CaTa2O6 (Pbcn, orthorhombic) | DFT (r2SCAN) | incompressibility: 115 GPa
half-Heusler ZrRhSb | DFT (r2SCAN) | volume: 20.8 Å³ per atom
ordered RuSe0.5S1.5 (P2_1, monoclinic) | DFT (r2SCAN) | volume: 15.6 Å³ per atom
Ti5ReOs4 (R-3m) | phonons alone in r2SCAN, at 300 K | electron MFP at 300 K from r²SCAN: 34.4 nm
LiCuIn2Te4 (I-4, tetragonal) | hybrid DFT (HSE06) | calculated direct band gap: 1.52 eV
Ti4O3NF4 (P4/mmm, tetragonal) | r2SCAN, for the best-conducting or the mean polarisation (remark: above a zero of ε1 at 0.69 eV that is too damped to count) | lowest plasmon energy for the most conductive or the average polarisation: 11.23 eV
zinc-blende AlP (F-43m, cubic) | a photodiode's simulation (drift-diffusion, with HSE06's gap and AMSET on r2SCAN's bands) (remark: for evenly absorbed light, since the calculation absorbs none) | saturation photocurrent density: 6639.8 A/cm²
Ba6Sr4Mg2Ga2OsTa2W3O30 (Immm, orthorhombic) | r2SCAN+U | density: 7.60 g/cm³ | formation energy with respect to competing phases: 49 meV per atom
Bi2CuO4 (P4/ncc, tetragonal) | r2SCAN+U | ω_max(Γ) without LO-TO splitting: 586 1/cm | relative contribution of the strongest band to the total infrared intensity: 43 % | I_IR of the most intense line: 2348 km/mol per formula unit | total integrated infrared absorption intensity per unit volume: 52.17 km/mol per Å³ | frequency ω of the phonon with the highest infrared intensity: 458 1/cm [experiment: Bi2CuO4 (P4/ncc): highest zone-centre phonon = 589 cm⁻¹ (film, 700 nm, 295 K, Raman)]
Hf2AsTe2 (R-3m) | r2SCAN+rVV10 | volume: 25.8 Å³ per atom
V2MoC3 (P-6m2), spin-orbit: if heavy | DFT (r2SCAN) | lowest principal value of ρ_e-ph at 300 K from r2SCAN with any correction for spin-orbit interaction: 38.09 μΩ·cm | r2SCAN electrical resistivity anisotropy ratio (max/min, including any SOC correction): 1.30 | electrical resistivity due to phonon scattering at 77 K in the Ziman approximation, using r2SCAN with any correction for spin-orbit interaction: 3.01 μΩ·cm | phonon-limited TCR at 300 K: 0.437 % per K | r2SCAN Drude scattering time τ of electrons at 300 K, including any SOC correction: 7.8 fs | r2SCAN plasma energy including any spin-orbit correction: 3.90 eV
Mg4Zr15O34 (P-1, triclinic), temperature: 300 | DFT (r2SCAN) | c-axis κ_lat at 300 K from first-principles Boltzmann transport (r²SCAN): 1.84 W m-1 K-1
ordered InAs0.2P0.8 (I-4, tetragonal) | r2SCAN+rVV10 | total magnetic moment per atom: 0.00 Bohr magnetons per atom
BiAsSe2S (R3m) | r2SCAN with spin-orbit coupling | conduction-band-edge spin splitting calculated with r²SCAN: 149 meV | r²SCAN linear spin-splitting constant α_CBM: 2.10 eV Å | r2SCAN Rashba fraction of the CBM spin texture: 100 % | r²SCAN single-axis weight of the spin polarisation at the bottom of the conduction band: 50 % | overall proportion of CBM spin polarization along one axis from r2SCAN: 50 % | valley splitting Δ_v of the valence band edge at the r²SCAN level: 0.000 meV
BiScCl6 (P-31c, trigonal) | r2SCAN with the gap of HSE06, with independent particles | thin-film extinction coefficient (k) at λ = 193 nm: 1.08 | refractive index n of the film at 193 nm: 2.16
HfTaFeCuSn2 (Pmm2), temperature: 300 | Boltzmann equation in PET-MAD, on a structure that the potential relaxed and DFT didn't | mean LTC at 300 K (phonon Boltzmann equation, machine-learned force field): 10.11 W m-1 K-1 | κ_L along the highest-κ_L direction (BTE, MLIP, 300 K): 11.24 W m-1 K-1 | lattice contribution to the thermal conductivity at 300 K, minimized over direction (Boltzmann equation, ML interatomic potential): 7.87 W m-1 K-1 | highest-to-lowest directional ratio of lattice thermal conductivity κ_l at 300 K obtained by solving the BTE with a machine learning potential (MLP): 1.43 | MLIP-BTE average κ_lat at 300 K with no isotope scattering: 10.25 W m-1 K-1 | phonon ⟨Γ/ω⟩ at 300 K (MLIP, BTE): 0.70 %
Cs2CdBeAu2Te4 (C222, orthorhombic) | r2SCANh | formation enthalpy: -0.71 eV atom⁻¹
FeAl2O4 (I4_1/amd, tetragonal) | r2SCAN+U | max. atomic moment: 3.32 μ_B | saturation magnetic polarisation J_s: 0.00 T | energy gain of the FM state over the most stable alternative spin configuration: -15 meV per magnetic atom
Ag2Zn2GeSiTe6 (P2_1, monoclinic) | DFT (r2SCAN) | volume: 31.2 Å³ per atom
Pr5W10Si10C3 (Cmmm, orthorhombic) | DFT (r2SCAN) | volume: 17.2 Å³ per atom
LiMgTi4N6 (Pmmm, orthorhombic) | DFT (r2SCAN) | total magnetic moment per atom: 0.00 Bohr magnetons per atom
Ba7HfTi6O21 (R3, rhombohedral) | DFT (r2SCAN) | electronic dielectric constant: 5.17 | lowest optical phonon frequency at Γ: 97 1/cm | highest optical phonon frequency for q → 0 including the nonanalytic term: 773 1/cm | mean infrared-active phonon frequency: 199 1/cm
CoCu3Al6 (P-3m1, trigonal) | DFT (r2SCAN) | incompressibility: 128 GPa
PbSn3Se4 (P2_1/m, monoclinic) | r2SCAN+rVV10 | formation enthalpy: -0.51 eV atom⁻¹
Ca4RuSi (Cm) | DFT (r2SCAN) | density: 2.62 g/cm³ | E_coh per atom: 3.47 eV atom⁻¹
CaSnO3 (Cmcm, orthorhombic), temperature: 300 | Boltzmann equation in PET-MAD, on a structure that the potential relaxed and DFT didn't | mean LTC at 300 K (phonon Boltzmann equation, machine-learned force field): 13.63 W m-1 K-1 | κ_L along the highest-κ_L direction (BTE, MLIP, 300 K): 19.01 W m-1 K-1 | lattice contribution to the thermal conductivity at 300 K, minimized over direction (Boltzmann equation, ML interatomic potential): 8.77 W m-1 K-1 | highest-to-lowest directional ratio of lattice thermal conductivity κ_l at 300 K obtained by solving the BTE with a machine learning potential (MLP): 2.17 | MLIP-BTE average κ_lat at 300 K with no isotope scattering: 13.89 W m-1 K-1 | phonon ⟨Γ/ω⟩ at 300 K (MLIP, BTE): 1.44 % [experiment: CaSnO3 (Pnma): thermal conductivity = 0.0327 W/(cm K), or 3.27 W/(m K) (ceramic, 318.7 K, sample density 5.08 g/cm3, water absorption 0.57%, longitudinal heat flow)]
CaPt6O8 (Pm-3, cubic), (1 1 0) face | DFT (r2SCAN) | E_surf: 1.80 J m-2
HfGeCl6 (R-3, rhombohedral) | r2SCAN+rVV10 | volume: 24.8 Å³ per atom
ordered Hf0.5Zr0.5Os (P4/mmm, tetragonal) | DFT (r2SCAN) | incompressibility: 227 GPa
MgCo2O4 (Fd-3m) | r2SCAN+U | total magnetic moment per atom: 0.00 Bohr magnetons per atom
LuS2 (Pnma, orthorhombic) | vdW-DF3-opt2 | density: 7.03 g/cm³ | formation energy with respect to competing phases: 16 meV per atom
La3Ti2Ge4N11 (Pc, monoclinic) | DFT (r2SCAN) | total magnetic moment per atom: 0.00 Bohr magnetons per atom